First-principles data

Crystal	Symmetry	System	Functional	Volume [Å³/atom]	measured
AgTi₂	I4/mmm, no. 139	-1% [001] uniaxial strain	EAM (force field)	17.9	-
wolframite NbInO₄	-	-	r²SCAN	12.1	volume = 11.96 Å³/atom (diffraction)
AlIn₃NP₃	Cm, no. 8	-	PBEsol	21.0	-
Pd2PtSn4	C2/m	-	HSE06	20.5	-
RuCuCaGe₂	I4̄m2, no. 119	-	PBEsol	17.2	-
Ag₂CdSc	P4mm, no. 99	-	r²SCAN+SOC	19.3	-
AgLaTe	P4/nmm, no. 129	-1.5% [100] uniaxial strain	r²SCAN	29.6	-
GaZr₂Si₂	C2/c, no. 15	-	r²SCAN	17.0	-
Y₅Ge₂O₁₂	C2/m, no. 12	-	SOGGA	12.5	-
Sc4Ti4SiGe3	I4mm	-	r²SCAN+SOC	18.4	-
Ni₂SrGe₂	Fmmm, no. 69	-	MACE-MPA-0 (machine-learned potential)	18.1	-
Al₃PtPd₂	P4/mmm, no. 123	-	SOGGA	14.1	-